Simulation summary

Q: What does DFT-PBEsol give for a freestanding sheet of ordered Ta₀.₅Nb₀.₅SeSI₂?
A: The a is 7.056 Å, the unit-cell edge length b is 11.76 Å, the ⟨dNN⟩ is 2.536 Å, the vertical distance between the top and bottom atoms is 4.365 Å, the smallest first-neighbour distance of niobium is 2.478 Å and the distance from Nb to its farthest first-shell neighbor is 2.942 Å.

Task: estimate the DFT-PBE result for TaTi₃Si₂Ge₂ (Pmmm) ((100) in-plane biaxial strain of -4.5%).
Answer: a 3.830 Å, unit-cell edge length b 4.372 Å, lattice parameter c 7.201 Å, ρ_calc 7.243 g cm⁻³, ⟨dNN⟩ 2.620 Å and smallest first-neighbour distance of tantalum 2.660 Å

Q: What does DFT-r2SCAN give for Cu3Te2 (P4mm)?
A: The a is 4.054 Å, the lattice parameter c is 5.962 Å, the ρ_calc is 7.554 g cm⁻³ and the ⟨dNN⟩ is 2.621 Å.

Q: What does DFT-r2SCAN give for dicopper tin trisulfide (Cu₂SnS₃) (Cm)?
A: The a is 6.662 Å, the unit-cell edge length b is 11.54 Å, the lattice parameter c is 6.640 Å, the ρ_calc is 4.716 g cm⁻³, the ⟨dNN⟩ is 2.304 Å and the conventional unit cell angle β is 109.4 °.
Experiment gives Cu2SnS3 (cubic, F-43m) a density of 4.69 g/cm³ (X-ray density).

Q: What does DFT-PBE give for ordered In₀.₅Ga₀.₅Bi (P4/mmm) ((001) in-plane biaxial strain of +3%)?
A: The a is 4.154 Å, the lattice parameter c is 6.721 Å, the ρ_calc is 8.626 g cm⁻³, the ⟨dNN⟩ is 3.317 Å, the smallest first-neighbour distance of bismuth is 3.274 Å and the distance from Bi to its farthest first-shell neighbor is 4.154 Å.

Q: What does PBE+D3(BJ) give for BiSbTe₃ (Cm)?
A: The a is 20.20 Å, the unit-cell edge length b is 4.328 Å, the lattice parameter c is 14.16 Å, the ρ_calc is 7.284 g cm⁻³ and the ⟨dNN⟩ is 3.063 Å.

Q: What does DFT-PBE give for LaNi₂P₂ (I4/mmm)?
A: The a is 4.009 Å, the lattice parameter c is 9.651 Å, the ρ_calc is 6.812 g cm⁻³, the ⟨dNN⟩ is 2.470 Å, the smallest first-neighbour distance of nickel is 2.311 Å and the distance from Ni to its farthest first-shell neighbor is 2.311 Å.
In the lab, it shows a = 4.01, c = 9.604 Å (295 K, X-ray diffraction).

Task: estimate the PBE+U result for SrCa₄Fe₂O₈ (I4/mmm).
Answer: a 7.989 Å and lattice parameter c 6.200 Å

Q: What does DFT-PBEsol give for Ag2InScO4 (P-3m1)?
A: The a is 3.230 Å, the lattice parameter c is 12.43 Å, the ρ_calc is 6.495 g cm⁻³, the ⟨dNN⟩ is 2.078 Å, the smallest first-neighbour distance of silver is 2.053 Å and the distance from Ag to its farthest first-shell neighbor is 2.068 Å.

Q: What does DFT-PBE give for zinc-blende cadmium sulfide (F4̄3m)?
A: The a is 5.916 Å, the ρ_calc is 4.635 g cm⁻³, the ⟨dNN⟩ is 2.562 Å, the smallest first-neighbour distance of sulfur is 2.562 Å and the distance from S to its farthest first-shell neighbor is 2.562 Å.
Experiment gives it a = 5.82 Å (cubic, X-ray diffraction) and a density of 4.82 g/cm³ (cubic).

Q: What does DFT-PBEsol give for SnGeSiN4 (Pm)?
A: The a is 7.912 Å, the unit-cell edge length b is 3.130 Å, the lattice parameter c is 7.951 Å, the ρ_calc is 5.181 g cm⁻³, the ⟨dNN⟩ is 1.834 Å and the conventional unit cell angle β is 116.3 °.

Task: estimate the DFT-PBEsol result for CuGaSSe (Cc) (under an applied pressure of 2 GPa).
Answer: a 7.615 Å, unit-cell edge length b 7.616 Å, lattice parameter c 6.536 Å, ρ_calc 5.239 g cm⁻³, ⟨dNN⟩ 2.284 Å and distance from Ga to its farthest first-shell neighbor 2.403 Å